cubic Hf3N4
functional: r2SCAN meta-GGA
cohesive energy (E_c): 7.30 eV/atom

scheelite-type BaMoO4 (I41/a)
functional: optB88-vdW
elastic modulus C33: 86.9 GPa
elastic modulus C44: 28.8 GPa
elastic modulus C66: 35.1 GPa

cervantite (SbO2)
functional: MS2
a-axis lattice constant: 5.470 angstrom
b: 4.848 angstrom
c-axis length: 11.843 angstrom
observed: a = 5.434, b = 4.809, c = 11.779 Å (single crystal, single-crystal X-ray diffraction, on the paper's own axes)

C15 LuFe2
functional: r2SCAN meta-GGA
net magnetic moment μ: 1.23 μB per atom
observed: saturation moment per atom 0.99 μB (4.2 K, saturation magnetization)